{"compound": "KVF3", "space_group": "I4/mcm", "method": "r²SCANh", "Eg (r2SCANh) [eV]": 3.46}
{"compound": "Cr2SeS2", "space_group": "P-1", "method": "r²SCANh", "Eg (r2SCANh) [eV]": 1.02, "r²SCANh direct–fundamental gap difference [eV]": 0.00}
{"compound": "orthorhombic Rb₃FeO₄", "space_group": "Fmm2, no. 42", "method": "r²SCANh", "Eg (r2SCANh) [eV]": 2.00, "r²SCANh direct–fundamental gap difference [eV]": 0.00}
{"compound": "tetragonal Sr₂FeOsO₆", "method": "r²SCANh", "Eg (r2SCANh) [eV]": 1.68, "r²SCANh direct–fundamental gap difference [eV]": 0.29}
{"compound": "monoclinic NaMnFeO₄", "space_group": "Pc, no. 7", "method": "r²SCANh", "Eg (r2SCANh) [eV]": 2.48}
{"compound": "triclinic Na₂NiIO₆", "space_group": "P1, no. 1", "method": "r²SCANh", "Eg (r2SCANh) [eV]": 1.63, "r²SCANh direct–fundamental gap difference [eV]": 0.14}
{"compound": "Ca2FeTaO6", "space_group": "R3", "method": "r²SCANh", "Eg (r2SCANh) [eV]": 3.38, "r²SCANh direct–fundamental gap difference [eV]": 0.04}
{"compound": "orthorhombic SrCuO₂", "lab value": "optical gap 1.42 eV (roughly, for light polarised along the Cu–O chains, at 300 K, by optical absorption and photoreflectance, on a single crystal)", "method": "r²SCANh", "Eg (r2SCANh) [eV]": 2.65, "r²SCANh direct–fundamental gap difference [eV]": 0.02}
{"compound": "orthorhombic BiCrO₃", "lab value": "BiCrO3 (C2/c): band gap 2.7 eV (approximate value)", "method": "r²SCANh", "Eg (r2SCANh) [eV]": 3.14}
{"compound": "monoclinic ZrMoBr₂Cl₆", "space_group": "P2, no. 3", "method": "r²SCANh", "Eg (r2SCANh) [eV]": 1.50, "r²SCANh direct–fundamental gap difference [eV]": 0.02}
{"compound": "orthorhombic Ba₄MnO₅", "space_group": "Pmmn, no. 59", "method": "r²SCANh", "Eg (r2SCANh) [eV]": 1.25, "r²SCANh direct–fundamental gap difference [eV]": 0.00}
{"compound": "monoclinic Li₂MnSiO₄", "space_group": "P2₁, no. 4", "method": "r²SCANh", "Eg (r2SCANh) [eV]": 4.30, "r²SCANh direct–fundamental gap difference [eV]": 0.11}
{"compound": "orthorhombic V₃O₅", "space_group": "Cmc2₁, no. 36", "lab value": "V3O5 (P2/c): optical gap 0.62 eV (298 K)", "method": "r²SCANh", "Eg (r2SCANh) [eV]": 1.14, "r²SCANh direct–fundamental gap difference [eV]": 0.00}
{"compound": "orthorhombic CaMoO₃", "method": "r²SCANh", "Eg (r2SCANh) [eV]": 1.15, "r²SCANh direct–fundamental gap difference [eV]": 0.04}
{"compound": "2H-BaMnO₃", "space_group": "P6₃/mmc, no. 194", "method": "r²SCANh", "Eg (r2SCANh) [eV]": 3.61, "r²SCANh direct–fundamental gap difference [eV]": 0.00}